At the HSE06 hybrid DFT level, defect chalcopyrite MnGa$_2$S$_4$ (-3% biaxial strain in the (001) plane) shows a calculated band gap of 3.18 eV. In experiments on unstrained MnGa2S4 (I-4), the band gap is 3.75 eV (single crystal, along c, spectroscopic ellipsometry). According to DFT (PBEsol), Cs2PbBrI3 (Immm) (+0.8% biaxial strain in the (001) plane) has a calculated band gap of 1.81 eV. At the HSE06 hybrid DFT level, NiGaO$_3$ (P6$_3$/mmc, hexagonal) (-1% biaxial strain in the (11-20) plane) (remark: doubtful) shows a calculated band gap of 1.02 eV. At the PBEsol+DMFT level, NiFeS$_2$ (P-4m2, tetragonal) shows a calculated band gap of 0.00 eV. At the HSE06 hybrid DFT level, Al$_4$SiGe$_3$P$_4$ (Cm, monoclinic) shows a calculated band gap of 1.27 eV. According to HSE06 hybrid DFT, Mg$_2$CdZnSe$_4$ (R3m, rhombohedral) has a calculated band gap of 1.10 eV. At the HSE03 level, Fe$_2$O$_5$ (C2/m, monoclinic) (remark: not the ground state) shows a calculated band gap of 0.00 eV. At the HSE06 hybrid DFT level, PdZn$_3$N (Pm-3m, cubic) (on the lattice of PdCu3N) shows a calculated band gap of 0.00 eV.